DFT results

Q: What does hybrid DFT (HSE06) give for neutral interstitial boron (B<sub>i</sub>) in intermetallic Ba<sub>2</sub>Pd<sub>3</sub>AuSn<sub>4</sub> (space group No. 115) (periodic cell with 30 atoms)?
A: The DOS within ~0.4 eV of E<sub>F</sub> is 0.408 states/eV per atom.

Task: estimate the mBEEF result for the (0001) face of intermetallic Au<sub>2</sub>In<sub>3</sub> (space group No. 194) (film thickness 6.6 Å).
Answer: DOS within ~0.2 eV of E<sub>F</sub> 0.324 states/eV per atom

Q: What does PBEsol+D3(BJ) give for a bismuth-on-tin substitution (Bi<sub>Sn</sub>) (next to 2 Si and 2 Sn) in Sn<sub>4</sub>Ge<sub>3</sub>Si<sub>5</sub> (space group No. 6) (1 of 8 replaced) (remark: doubtful: it includes the strain energy of another functional's geometry)?
A: The ΔE<sub>sub</sub> is 0.78 eV.

Task: estimate the DFT-PBEsol result for Sn-site Cd (CdSn) (8-fold site) in hexagonal Sn₄Ga₂Mn₆Y (space group P6/mmm) (on 1 of 12 sublattice sites).
Answer: ΔE<sub>sub</sub> 1.31 eV

Task: estimate the WC result for the (110) face of Ni<sub>2</sub>GaSi (nickel gallium silicide) (space group No. 123) (film thickness 7.9 Å).
Answer: computed bandgap 0.00 eV

Q: What does DFT-PBEsol give for LaNi2AsN (space group Cmcm)?
A: The cell volume per atom is 14.2 Å³/atom.

Task: estimate the DFT (r2SCAN) result for intermetallic Ca<sub>3</sub>La<sub>3</sub>Pd<sub>4</sub> (space group No. 5).
Answer: unit-cell parameter a 11.22 angstrom, cell parameter along the b axis 11.46 angstrom and unit cell dimension c 4.171 angstrom

Task: estimate the DFT (r2SCAN) result for K substituting for Rb in RbHS (space group R3m) (1 in 12).
Answer: ΔE<sub>sub</sub> 0.02 eV

Task: estimate the hybrid DFT (HSE06) result for neutral zirconium on the titanium site (Zr<sub>Ti</sub>) in Ba<sub>2</sub>ZrTiO<sub>6</sub> (barium zirconium titanium oxide) (space group No. 225) (periodic cell with 40 atoms).
Answer: computed largest gap near E<sub>F</sub> 3.967 eV and computed E<sub>gap</sub> (HOMO-LUMO) 3.967 eV
In experiments on undoped Ba2ZrTiO6 (alloy, Pm-3m), the band gap is 3.3 eV (diffuse reflectance).

Q: What does DFT-PBEsol give for Li<sub>2</sub>Mn<sub>3</sub>Te<sub>4</sub> (lithium manganese telluride) (space group No. 8)?
A: The formation energy from the elements is -0.19 eV atom⁻¹.

Task: estimate the DFT (LDA) result for a neutral vacant gallium site (Va<sub>Ga</sub>) (site 2 of 4) in InGa<sub>4</sub>BP<sub>6</sub> (space group No. 1) (24-atom supercell, elemental reference states) (remark: doubtful: it includes the strain energy of another functional's geometry).
Answer: energy of formation 3.69 eV

Task: estimate the DFT (LDA) result for the (10-10) face of BaPdO<sub>3</sub> (barium palladium oxide) (space group No. 186) (film thickness 14.7 Å).
Answer: E<sub>vac</sub> − E<sub>CBM</sub> 2.28 eV